DFT results

- tetragonal LaRh2Zn2B [P4/mmm, #123]: hybrid DFT (HSE06) heat of formation -0.71 eV per atom
- trigonal NiCuPb2 [P-3m1, #164]: hybrid DFT (HSE06) atomic volume 19.6 Å^3/atom
- rhombohedral Mg3HgSe2Te2 [R3m, #160]: DFT (PBEsol) electron effective mass 0.08 m_0
- rhombohedral HgZn4SSe4 [R3m, #160]: optB88-vdW atomic volume 24.5 Å^3/atom
- BiNbO4 [Cmc21], -1% biaxial strain in the (001) plane: DFT (PBEsol) atomic volume 13.6 Å^3/atom [lab value: unstrained BiNbO4 (P-1): volume 13.55 Å³/atom (diffraction)]
- Ti4AuAg [Cmmm]: r2SCAN+rVV10 atomic volume 16.8 Å^3/atom
- YCd2AsO6 [R3]: AM05 (remark: doubtful: it includes the strain energy of another functional's geometry) heat of formation -1.70 eV per atom
- hexagonal Mo4AlGeC2 [P-6m2, #187]: DFT (PBEsol) resistivity ρ at 300 K 33.9 μΩ cm